First-principles data

* MgZn₅S₄Te₂ [P3m1], ε_biax = +4.5% in the (0001) plane: PBEsol strain perpendicular to the (0001) plane -2.605 %
* Ca2In2O5 [Ima2], -0.5% biaxial strain in the (001) plane: PBE computed energy band gap 1.05 eV
* SnSiSSe3, sheet, +1.2% biaxial strain in its plane: HSE06 (remark: doubtful) valence band maximum below the vacuum level 6.22 eV
* tetracobalt nitride [Pm3̄m], [001]–[110] shear strain: +1.12%: PBE DOS within ~0.2 eV of EF 1.327 states/eV per atom, spin polarisation of the electronic states near the Fermi level -81.02 %, largest local spin magnetic moment μ_spin 1.946 Bohr magnetons, ΔE vs. the undeformed cell 0.296 meV atom⁻¹, shear stress τ 0.877 GPa [measured: Co4N (Pm-3m): ordered moment 1.43 μB (film, for Co, 300 K, XMCD)]